Formula & Symmetry & Case & measured & Functional & Remark & ΔEf [eV/atom] \\
\hline
Pt3Cu2Al2 & R3m, no. 160 & - & - & r²SCAN & - & -0.37 \\
Zr2MoRh & Fm-3m, no. 225 & - & - & rev-vdW-DF2 & doubtful: it includes the strain energy of another functional's geometry & -0.45 \\
BaAgCuSb2 & P4/nmm & - & - & r²SCAN & - & -0.58 \\
IrNiSe4 & C2/m, no. 12 & - & - & r²SCAN+D3(BJ) & - & -0.34 \\
MgCdCu2O4 & Cmmm & - & - & LDA & doubtful: it includes the strain energy of another functional's geometry & -1.26 \\
In2Sb2Se3Te3 & C2/m, no. 12 & - & - & HSE06+D3(BJ) & doubtful: it includes the strain energy of another functional's geometry & -0.29 \\
Ta6V2Pd & Immm, no. 71 & - & - & HSE & - & -0.12 \\
NaAcPb2SeS3 & Imm2, no. 44 & - & - & r²SCAN & - & -1.36 \\
indium(III) sulfide & Cc, no. 9 & - & In2S3 (I41/amd): formation enthalpy -355.8 kJ/mol, or -0.7375 eV/atom (298 K) & PET-OMat-S+D3(BJ) (machine-learned potential) & - & -0.65 \\
NbPd7 & I4/mmm & - & - & r²SCAN & - & -0.30 \\
GdCrO3 & Pnma & - & - & r²SCAN & not the ground state & -3.14 \\
Y4Hf2As3P3 & Cm, no. 8 & - & - & BEEF-vdW & - & -1.41 \\
MnPdCo6 & P-6m2, no. 187 & - & - & GGA-PBEsol & - & 0.11 \\
NiZrGeAs & P4/nmm, no. 129 & - & - & r²SCAN+rVV10 & - & -0.77 \\
Ba4SnS5 & I4/m, no. 87 & - & - & vdW-DF2 & - & -2.21 \\
Sn2Se3Te & Pm, no. 6 & ultrathin sheet, 1L & - & r²SCAN+D3(BJ) & - & -0.27 \\
Al4Se5S & Cm, no. 8 & - & - & PET-MAD-S 1.6 (machine-learned potential) & - & -1.05 \\
RbLiH2Br3Cl & P1, no. 1 & - & - & PET-MAD-S 1.6 (machine-learned potential) & - & -1.20 \\
Mg2Zn8Se8TeS & C2, no. 5 & - & - & PET-OMAD-S (machine-learned potential) & - & -0.75 \\
Y6Zn3SiGe2 & C2/m, no. 12 & - & - & r²SCAN & - & -0.58 \\
Ta2NiGe & P21/m, no. 11 & - & - & PET-OMat-S (machine-learned potential) & - & -0.30 \\
Sn2Ge3Se4Te & Cm, no. 8 & - & - & r²SCAN & - & -0.22 \\
FeCoPt6Cu8 & P-1, no. 2 & - & - & HSE & doubtful: it includes the strain energy of another functional's geometry & -0.23 \\
Mn4PdNi5 & Pmmm, no. 47 & - & - & SevenNet-l3i5 (machine-learned potential) & doubtful: it relaxed to a cell whose proportions differ from the given one's by over 8% & -0.07 \\
In4GaAs3Sb2 & Cm & - & - & SOGGA & doubtful: it includes the strain energy of another functional's geometry & -0.09 \\
Mg2Ag3PdZn2 & Fmmm, no. 69 & - & - & HSE & - & -0.29 \\
La4Ru4AlGa & C2, no. 5 & - & - & GGA-PBEsol & - & -0.37 \\
Co2Al5 & P63/mmc, no. 194 & - & formation enthalpy -290 kJ/mol, or -0.43 eV/atom (experimental value quoted from de Boer et al.) & SevenNet-l3i5 (machine-learned potential) & - & -0.49 \\
CsPbTlBr6 & P312, no. 149 & - & - & r²SCAN+rVV10 & doubtful: it includes the strain energy of another functional's geometry & -1.25 \\
Sr2ZnSb2 & Ibam, no. 72 & - & - & BEEF-vdW & doubtful: it includes the strain energy of another functional's geometry & -0.84 \\
SiGe5C4 & Cm, no. 8 & - & - & r²SCAN & - & 0.35 \\
Rh2Ge & Pnma, no. 62 & - & - & GGA-PBEsol & - & -0.49 \\